First-principles data

Ag₂MgSiTe₄ in C2 by HSE06 → calculated band gap 1.7 eV
NiPdPt4Ge3 in Pm by SevenNet-l3i5 (machine-learned potential) → volume per atom 15 Å3/atom
SnSi4CGe4 in Cm, neutral Ge vacancy (site 4 of 4), 30-atom cell, from the pure elements by PBEsol → E_f 1.7 eV
Si5Ge3 in P-43m by PBE → volume per atom 22 Å3/atom
MoReSe4 in Cm, sheet, 2 layers by PBE+D3(BJ) → E_vac − EF 4.2 eV
Si₂GeC in P4̄m2 by r2SCAN → volume per atom 15 Å3/atom
Al₆As₂PSb₃ in P31m by PBE → formation energy from the elements -0.3 eV/atom
ZnMg₃O₄ in Pm3̄m by MACE-MPA-0 (machine-learned potential) → ΔE_mix vs. Fm3̄m MgO and Fm3̄m ZnO -6.925 meV per atom
L10 iron platinum in P4/mmm by LDA → net magnetic moment μ 1.6 μB/atom [experiment: net moment 1.7 μB/atom]
lithium gallium disulfide (LiGaS₂) in P3m1, (112̄0) slab, 15.2 Å thick film by PET-MAD-S 1.6 (machine-learned potential) → γ_surf 0.3 J m-2
FeTeSe in Pmn2₁ by SevenNet-0+D3(BJ) (machine-learned potential) → formation energy from the elements -0.4 eV/atom
HfGeO4 in Cmmm, (100) surface, 9.9 Å film by r2SCAN → EA 6.7 eV
Mo₂AlW₃N₆ in Cm by PET-OMat-S (machine-learned potential) → volume per atom 10 Å3/atom
Al₄CuTi(100) surface in P4/nmm, 8.1 Å thick film by LDA → electronic DOS in a window of about ±0.2 eV centered on the Fermi energy 0.532 states/eV per atom
PdPtSi₂(010) surface in Pmc2₁, 6.1 Å thick film by PBEsol → E_vac − EF 5.0 eV
Ga₂Ni₃Sb₂(110) surface in C2/m, 10.9 Å thick film by PBE → electronic DOS in a window of about ±0.2 eV centered on the Fermi energy 0.480 states/eV per atom
NaTl-type CdLi in Fd3̄m by PBE → lattice parameter a 6.737 Å, theoretical density 5.185 g/cm³, average distance from each atom to its closest neighbor 2.917 Å, closest atom–atom distance 2.917 Å [experiment: a = 6.7 Å (γ cF16)]
SnPt2S2Se4, sheet by LAK → EA 4.3 eV
Ti₄CN₃ in R3̄m, neutral titanium-site vacancy (next to 3 C and 3 N), 32-atom supercell, elemental reference states by optB86b-vdW (remark: doubtful: it includes the strain energy of another functional's geometry) → E_f 5.7 eV
Mo₂ZrHfSi₂ in Pmc2₁ by vdW-DF-cx → electronic DOS in a window of about ±0.4 eV centered on the Fermi energy 0.463 states/eV per atom
ZnK₄PAs in R3m by PBEsol → formation energy from the elements -0.4 eV/atom
α-PbO2-type germanium(IV) oxide by PBEsol → formation energy from the elements -1.8 eV/atom [experiment: GeO2 (phase not stated): formation enthalpy -138.7 kcal/mol (crystalline)]
PtPdGeSi in Pmn21, (100) surface, 7.2 Å film by PBEsol → electronic DOS in a window of about ±0.2 eV centered on the Fermi energy 0.395 states/eV per atom
Pt₄TeS₃Se₄, ultrathin sheet by HSE06 (remark: doubtful) → IP 6.3 eV
NiHfSi₂ in Pmn2₁ by MACE-MPA-0 (machine-learned potential) → Voigt–Reuss–Hill shear modulus 66.01 GPa, Young's modulus E in the Hill approximation 173.3 GPa
Al₄Ba in I4/mmm, neutral barium-site vacancy, Ba-rich case, periodic cell with 25 atoms by PET-MAD-S 1.6 (machine-learned potential) → E_f 3.3 eV
SnPbS₂, ultrathin sheet by PW91 (remark: doubtful) → IP 3.9 eV
Hf3InN4 in Pm-3m by r2SCAN (remark: doubtful) → electronic DOS in a window of about ±0.4 eV centered on the Fermi energy 0.329 states/eV per atom
Ti₂SiGe in P6̄m2 by PBEsol → volume per atom 17 Å3/atom
RuFe(001) surface in Fd3̄m, 7.3 Å thick film by PBEsol (remark: not the ground state; doubtful) → electronic DOS in a window of about ±0.2 eV centered on the Fermi energy 1.467 states/eV per atom
Ta₂AsP in Pc by PBEsol → mean separation ⟨d⟩ between arsenic and its 6 closest neighbors 2.572 Å, mean separation ⟨d⟩ between phosphorus and its 6 closest neighbors 2.554 Å
TiSSe in P-3m1, sheet, 1 layer by LDA (remark: doubtful: the reference from which the result counts may be unsound) → EA 6.0 eV